How well do first-principles methods describe LaPtSb (P63mc)?

### Lattice constant c
| source | value | notes |
|---|---|---|
| expt. | 8.26 Å | - |
| DFT (r2SCAN) | 8.438 Å | calculated |
| DFT (PBEsol) | 8.167 Å | calculated |